Compound  Symmetry  expt.  Theory  Result
trigonal SrCd2P2  #164  band gap 1.29 eV (a direct gap, at 298 K, by photoluminescence, on a powder)  GW (G0W0 from r2SCAN)  calculated smallest direct gap 1.50 eV; spectral weight of the quasiparticle peak at the VBM 0.76; Z_CBM 0.79; calculated Eg (with SOC) 1.49 eV; calculated minimum direct band gap with spin-orbit coupling 1.49 eV
cubic Sr2Ta2O7  #227  Sr2Ta2O7 (Cmcm): band gap 4.6 eV, band gap 4.6 eV (powder)  HSE06 hybrid DFT  calculated smallest direct gap 3.08 eV; calculated Eg (with SOC) 3.02 eV; calculated minimum direct band gap with spin-orbit coupling 3.02 eV
monoclinic Ag5Ni2F12  #12  -  HSE06 hybrid DFT  calculated smallest direct gap 1.51 eV
Ca3SbBr3  Pm-3m  -  r2SCAN+rVV10  calculated smallest direct gap 1.94 eV; calculated Eg (with SOC) 1.77 eV
monoclinic Na2CeAcS4  #10  -  HSE06 hybrid DFT  calculated smallest direct gap 3.06 eV
triclinic BeFe2PaO6  #1  -  HSE06 hybrid DFT  calculated smallest direct gap 1.91 eV; calculated Eg (with SOC) 1.84 eV
cubic Sr2MnCrO6  #225  -  HSE06 hybrid DFT  calculated smallest direct gap 1.05 eV
orthorhombic Li5NiCl8  #65  -  HSE06 hybrid DFT  calculated smallest direct gap 1.32 eV
monoclinic BiZnF5  #15  -  HSE06 hybrid DFT  calculated smallest direct gap 5.47 eV; calculated Eg (with SOC) 4.71 eV; calculated minimum direct band gap with spin-orbit coupling 4.78 eV
monoclinic Ac2ZnMnO6  #12  -  HSE06 hybrid DFT  calculated smallest direct gap 3.57 eV; calculated Eg (with SOC) 3.14 eV
tetragonal Li2Cu2O(SO4)2  #77  -  HSE06 hybrid DFT  calculated smallest direct gap 3.61 eV
monoclinic KCaAsS4  #11  -  HSE06 hybrid DFT  calculated smallest direct gap 3.14 eV; calculated Eg (with SOC) 3.00 eV